First-principles data

Calculations on P4S5 (P21) with PET-OMAD-S+D3(BJ) (machine-learned potential) yield a lowest optical phonon at the zone centre (negative if imaginary) of 34.58 cm⁻¹. Calculations on CuNiSn4 (R-3m) with DFT-LDA (remark: without LO-TO splitting) yield a highest zone-center phonon frequency of 162 cm-1. With MACE-MPA-0 (machine-learned potential), we obtain for SnPb5S5Te (P3m1) a volume of 29.4 Å³/atom. Calculations on BiLaRb2Te2S2 (P2/m) with r²SCAN+SOC (remark: doubtful: the cell and its end members may not have kept one structure) yield an energy of mixing from Rb2LaBiTe4 and Rb2LaBiS4 in the P2/m structure of 38.22 meV/atom. Calculations on AgCd2InS4 (I-42m) (at 1.5 GPa) with PBE0 yield a calculated smallest direct gap of 2.468 eV. With DFT-LDA, we obtain for Sn2Pd (Fm-3m) a density of states within about 0.2 eV of the Fermi level of 0.377 states/eV per atom, a mean Fermi velocity of 9.715 10⁵ m/s, a shear modulus (Hill average) of 23.96 GPa, a Young's modulus (Hill average) of 66.63 GPa, an elastic constant C11 of 137.7 GPa and an elastic constant C12 of 83.10 GPa. With SevenNet-0 (machine-learned potential), we obtain for Y2TiInN (P4/mmm) a shear modulus (Hill average) of 41.62 GPa, a Young's modulus (Hill average) of 109.7 GPa, an elastic constant C11 of 167.7 GPa, an elastic constant C12 of 42.95 GPa, an elastic constant C13 of 73.78 GPa and an elastic constant C33 of 202.1 GPa. With PET-OMAD-S+D3(BJ) (machine-learned potential), we obtain for AlRhTiMg (F-43m) (remark: without LO-TO splitting) a highest zone-center phonon frequency of 376 cm-1. Calculations on ZnK2Cl4 (I4/mmm) with BEEF-vdW yield a lowest optical phonon at the zone centre (negative if imaginary) of 63.47 cm⁻¹. Calculations on WCu2Br6 (R-3) with r²SCAN+rVV10 (remark: without LO-TO splitting) yield a highest zone-center phonon frequency of 215 cm-1. Calculations on BiSrBaSbO6 (Cm) with r²SCAN+D4 yield a formation energy of -2.27 eV/atom. With HSE, we obtain for CdSbO2F (P2_1/m) a calculated smallest direct gap of 3.278 eV. With DFT-LDA, we obtain for Cd3HgSe2Te2 (Cmm2) a calculated band gap of 0.00 eV. With PET-OMat-S (machine-learned potential), we obtain for PbSnHg2P4 (I-4) an elastic constant C44 of 35.49 GPa, a Poisson's ratio (Hill average) of 0.281, a longitudinal speed of sound in a polycrystal of 3.603 km/s, a transverse speed of sound in a polycrystal of 1.988 km/s and an elastic Debye temperature of 219.3 K. With r²SCAN, we obtain for InCuScY (F-43m) a formation energy of -0.38 eV/atom. With r²SCAN, we obtain for Ag2BaSiSe4 (I222) a lowest optical phonon at the zone centre (negative if imaginary) of 36.60 cm⁻¹. Calculations on ZnRb4P2 (R-3m) with r²SCAN (remark: without LO-TO splitting) yield a highest zone-center phonon frequency of 414 cm-1. Calculations on Hg3Cd2S3Se2 (Imm2) ((001) in-plane biaxial strain of -1.2%) with Stillinger-Weber (force field) yield a lowest optical phonon at the zone centre (negative if imaginary) of 43.54 cm⁻¹. Calculations on BaIBr (F-43m) with HSE06+D3 yield a calculated band gap of 5.19 eV. As measured, BaIBr (Pnma) has an optical gap of 5.3 eV (78 K). With PBEsol+SOC, we obtain for ZnMgS2 (P4/mmm) a density of states within about 0.2 eV of the Fermi level of 0.172 states/eV per atom and a mean Fermi velocity of 2.596 10⁵ m/s. Calculations on Cu3O (P-31m) (at 6 GPa) with HSE (remark: without LO-TO splitting) yield a highest zone-center phonon frequency of 471 cm-1. With DFT-LDA, we obtain for AsVO4 (I4_1/amd) a calculated band gap of 1.63 eV. Calculations on Ni3Pt3Ge2Si (P-62m) with HSE yield a calculated band gap of 0.00 eV. Calculations on TlY2CsSe4 (P-6m2) (under uniaxial strain of -0.5% in the [0001] direction) with M06-SX yield a calculated band gap of 2.46 eV. Calculations on TaNbCu3Al3 (P4mm) with rev-vdW-DF2 (remark: doubtful: it includes the strain energy of another functional's geometry) yield a formation energy of -0.05 eV/atom. With PBEsol+DMFT, we obtain for Al3Rh2Mn (P4/mmm) ((110) in-plane biaxial strain of +3%) a largest lasting moment of a d shell in the paramagnet of 2.785 μB and a largest instantaneous moment of a d shell of 3.118 μB. With vdW-DF3-opt2, we obtain for WHfSi (Fmmm) a volume of 16.0 Å³/atom. With PET-MAD-S 1.6 (machine-learned potential), we obtain for Zn6Cu (Fm-3m) a volume of 14.7 Å³/atom. Calculations on NbSiAs (P4/nmm) ((110) in-plane biaxial strain of -2%) with HSE yield a volume of 15.4 Å³/atom. Experimentally, unstrained NbSiAs (P4/nmm) has a volume of 16.04 Å³/atom (diffraction). Calculations on NbHfN2 (P6_3/mmc) with PET-MAD-S 1.6 (machine-learned potential) yield a volume of 11.2 Å³/atom. Calculations on SnZnAu2Se3S (Cm) with r²SCAN (remark: without LO-TO splitting) yield a highest zone-center phonon frequency of 314 cm-1. With r²SCAN, we obtain for Zn3CdMgO5 (R3m) (remark: doubtful) a mean lattice thermal conductivity at 300 K of 15.31 W/(m K) and a lattice thermal conductivity along the c axis at 300 K of 6.313 W/(m K).